According to LDA, B2 RuV (-3% (111) biaxial strain) has a DOS within ~0.2 eV of EF of 1.481 states/eV per atom, an avg. Fermi velocity vF of 3.293 10⁵ m/s, an elastic strain energy of 34.46 meV/atom and an average in-plane stress (tensile positive) of -14.70 GPa.

At the LAK level, Al3Pd2RhZr3 (space group P-62m) shows a calculated bandgap energy of 0.00 eV.

According to rMS-RPBEl, CoPdNi2 (space group R3m) (+2.4% biaxial strain in the (0001) plane, other dimensions held) has a total magnetic moment per atom of 0.92 μ_B/atom.

According to r²SCAN+SOC, Al2CuIrW2 (space group F222) has a DOS within ~0.2 eV of EF of 0.365 states/eV per atom.

At the AM05 level, AgAl3FeMn (space group I4/mmm) shows a total magnetic moment per atom of 0.38 μ_B/atom.

According to PBEsol, AuMg5 (space group P-62m) has a c33 of 108.7 GPa, a c44 of 34.05 GPa, a Poisson's ratio νH in the Hill approximation of 0.252, a longitudinal wave speed cL in a polycrystal of 4.624 km s⁻¹, a vt (polycrystal) of 2.664 km s⁻¹ and an elastic Debye temperature θD of 325.9 K.

According to PBEsol, ordered Ba0.5Sr0.25Ca0.25Se (space group P2/m) (remark: doubtful) has an electron effective mass of 0.40 mₑ.

At the AM05 level, PdSb3Zr2 (space group P-4m2) shows a formation energy of -0.65 eV/atom.

According to r²SCAN+D3(BJ), epsilon-InSe (space group P-6m2) (+0.5% uniaxial strain parallel to [11-20]) (remark: without LO-TO splitting) has a maximum zone-center phonon frequency (no LO-TO splitting) of 228 cm-1. As measured, unstrained InSe (P-6m2) has a highest zone-centre phonon of 226 cm⁻¹ (Raman scattering).

At the r2SCAN level, cubic CsK2Sb shows a volume of 40.4 Å³ per atom.

According to r2SCAN, K3NbS4 (space group I-43m) has a static dielectric constant κ of 9.5.

At the r2SCAN level, CdCsNaS4Sn (space group I-4) shows an electron effective mass of 0.32 mₑ.

At the PBEsol level, Al3PdRh2 (space group P4/mmm) shows a DOS within ~0.2 eV of EF of 0.332 states/eV per atom, a GH of 78.37 GPa, a polycrystalline Young's modulus (Hill) of 207.4 GPa, a c11 of 304.3 GPa, a c12 of 125.5 GPa and a c13 of 170.8 GPa.

At the HSE06 level, Cl6In2LaNa (space group R3) shows a c13 of 8.24 GPa, a c33 of 14.70 GPa, a c44 of 5.96 GPa, a Poisson's ratio νH in the Hill approximation of 0.322, a longitudinal wave speed cL in a polycrystal of 2.546 km s⁻¹ and a vt (polycrystal) of 1.305 km s⁻¹.

According to r2SCAN, AlB2N3 (space group P3m1) (at p = 4.5 GPa) has a ΔV/V of -1.478 %.

According to PET-OMat-S (machine-learned potential), Cu2PtAl3 (space group Cmmm) has a wavenumber of the lowest-lying optical phonon at the Brillouin zone centre (negative if imaginary) of 56.71 cm-1.